{"formula": "PbAl₂HfO₆", "sg": "P4/mmm", "xc": "r2SCAN", "formation enthalpy [eV/atom]": -2.79}
{"formula": "Li4TeSeO8", "sg": "Amm2", "case": "-3% biaxial strain in the (001) plane", "xc": "HSE06@PBE", "calculated energy gap [eV]": 4.27}
{"formula": "Ag4AsF", "sg": "R-3m", "case": "at 5 GPa", "xc": "PBEsol", "density of electronic states g(E) within roughly 0.2 eV on either side of the Fermi level [states/eV per atom]": 0.172}
{"formula": "ZnSb₂TiS₆", "sg": "R3", "xc": "PBEsol", "electron band mass [mₑ]": 0.66}
{"formula": "CaSn", "sg": "Cmcm", "xc": "LDA", "density of electronic states g(E) within roughly 0.2 eV on either side of the Fermi level [states/eV per atom]": 0.509}
{"formula": "CdZnMo₂O₈", "sg": "P2", "xc": "PBEsol", "volume per atom [Å³/atom]": 11.6}
{"formula": "NbSnMo₂S₈", "sg": "P6̄m2", "xc": "rVV10", "remark": "without LO-TO splitting", "highest Γ-point phonon frequency [cm-1]": 412}
{"formula": "ordered RuGe₀.₂₅Si₀.₇₅", "sg": "R3", "xc": "PBE0", "remark": "doubtful: the step to a band edge, which was taken from another method's bands, may not hold here", "calculated smallest direct gap [eV]": 1.377}
{"formula": "LaTaO4", "sg": "P-4m2", "xc": "r2SCAN", "electron band mass [mₑ]": 0.85}
{"formula": "MoZr₂Se₆", "sg": "C2/m", "xc": "LDA", "remark": "not the ground state", "density of electronic states g(E) within roughly 0.2 eV on either side of the Fermi level [states/eV per atom]": 0.662, "maximum spin magnetic moment on a single atom [Bohr magnetons]": 0.001}
{"formula": "trigonal tellurium", "case": "+4.5% [11̄00]/[0001] shear strain", "xc": "PBE+D3(BJ)", "total energy per atom referenced to zero strain [meV/atom]": 10.58, "τ_shear [GPa]": 2.440}
{"formula": "Pb₂CGe", "sg": "P3m1", "case": "P = 1 GPa", "xc": "rev-vdW-DF2", "volume per atom [Å³/atom]": 23.7}
{"formula": "ferroelectric lithium tantalate", "xc": "r2SCAN", "volume per atom [Å³/atom]": 10.5, "lab value": "volume = 10.57 Å³/atom (293 K, diffraction)"}
{"formula": "ScNiBi", "sg": "F-43m", "case": "on the lattice of ScNiSb", "xc": "LDA", "K0 [GPa]": 155}
{"formula": "Sc₄YN₅", "sg": "C2/m", "xc": "SevenNet-l3i5+D3(BJ) (machine-learned potential)", "K0 [GPa]": 193}
{"formula": "Mg2PbSbBr3", "sg": "P4/mmm", "case": "at 2 GPa", "xc": "LDA", "density of electronic states g(E) within roughly 0.2 eV on either side of the Fermi level [states/eV per atom]": 0.136}